{"compound": "AlB2-type YB₂", "system": "-0.75% biaxial strain parallel to (101̄0)", "method": "DFT (r2SCAN)", "calculated electronic band gap [eV]": 0.00, "measured": "unstrained YB2 (P6/mmm): band gap = 0 eV (metallic, no gap)"}
{"compound": "Ca₄SO₃", "space_group": "#221", "method": "PBE0@PBE", "calculated electronic band gap [eV]": 5.33}
{"compound": "cubic BAs", "method": "HSE06@PBE", "calculated electronic band gap [eV]": 1.83, "measured": "band gap = 1.81 eV (cubic)"}
{"compound": "D022 NbAl₃", "method": "rev-vdW-DF2", "calculated electronic band gap [eV]": 0.00, "measured": "NbAl3 (tI8 (Al3Ti type), I4/mmm): band gap = 0 eV (a metal, no gap)"}
{"compound": "alpha-BeO", "method": "DFT (LDA)", "calculated electronic band gap [eV]": 8.04, "measured": "band gap = 10.4 eV"}
{"compound": "NiPtAl", "space_group": "#107", "method": "DFT (PBEsol)", "calculated electronic band gap [eV]": 0.00}
{"compound": "2H-LiNbS₂", "system": "12 GPa", "method": "PBE0@PBE", "calculated electronic band gap [eV]": 1.69}
{"compound": "inverse perovskite Ca₃NTl", "method": "vdW-DF-cx", "calculated electronic band gap [eV]": 0.00}
{"compound": "fluorite CdF₂", "method": "GW (G0W0@PBE)", "calculated electronic band gap [eV]": 5.56, "measured": "band gap = 7.8 eV (an indirect gap, at an unstated temperature)"}
{"compound": "VN", "space_group": "#189", "system": "at the lattice parameters of TaN", "method": "DFT (PBE)", "calculated electronic band gap [eV]": 0.00, "measured": "unstrained VN (NaCl type, Fm-3m): band gap = 0 eV (a metal, no gap)"}
{"compound": "2H-SnS₂", "method": "LDA+SOC", "calculated electronic band gap [eV]": 1.03, "measured": "band gap = 2.2 eV (n-type)"}
{"compound": "AlAs", "system": "1.5 GPa", "method": "rVV10", "calculated electronic band gap [eV]": 1.48, "measured": "AlAs (F-43m) at ambient pressure: band gap = 2.16 eV (298 K)"}
{"compound": "BeTe", "space_group": "#216", "system": "+3.6% biaxial strain parallel to (110)", "method": "GW (G0W0@PBE)", "calculated electronic band gap [eV]": 2.58, "measured": "unstrained BeTe (F-43m): band gap = 2.8 eV (indirect)"}
{"compound": "W₂N", "space_group": "#141", "system": "at the lattice parameters of Ti₂N", "method": "DFT (PBE)", "calculated electronic band gap [eV]": 0.00}
{"compound": "rhombohedral GeSe", "method": "HSE06@PBE", "remark": "doubtful: the step to a band edge, which was taken from another method's bands, may not hold here", "calculated electronic band gap [eV]": 0.29, "measured": "GeSe (orthorhombic): band gap = 1.2 eV (approximate value)"}
{"compound": "CsBr₂F", "space_group": "#123", "system": "+3% biaxial strain parallel to (001)", "method": "WC", "calculated electronic band gap [eV]": 1.81}